DFT results

compound & symmetry & system & functional & result & measured \\
\hline
tetragonal Pd3Cr & I4/mmm & pressurized to 7.5 GPa & PBEsol & V/N 13.6 Å^3/atom & - \\
Nb2CoNiSi4 & Pm & - & optPBE-vdW & mean density of states in a window of roughly ±0.2 eV centred on EF 0.425 states/eV per atom & - \\
trigonal Zn3Hg2Cd3S8 & P3m1 & - & HSE06 & calculated band-gap energy 1.61 eV & - \\
calcite-type InBO3 & - & uniaxial [1-100] strain of -2% & PBEsol & direction-averaged hole mass mh (harmonic mean) 1.404 m₀; energy difference ΔE with respect to the unstrained lattice 3.062 meV atom⁻¹; uniaxial tensile stress (negative in compression) -4.471 GPa & - \\
rhombohedral Ag3AsO3 & R3c & - & r2SCAN & ΔEf -0.67 eV/atom & - \\
AlB2-type TiB2 & - & - & r2SCAN+rVV10 & V/N 8.5 Å^3/atom & volume 8.59 Å³/atom (diffraction) \\
TiFeCoIn & F-43m & - & PBEsol & unit cell dimension a 5.970 Å; density 8.661 g/cc; average nearest-neighbour interatomic distance 2.585 Å & - \\
trigonal Sn4GeS4Se6 & P3m1 & uniaxial [0001] strain of +3.6% & r2SCAN+D3(BJ) & V/N 25.0 Å^3/atom & - \\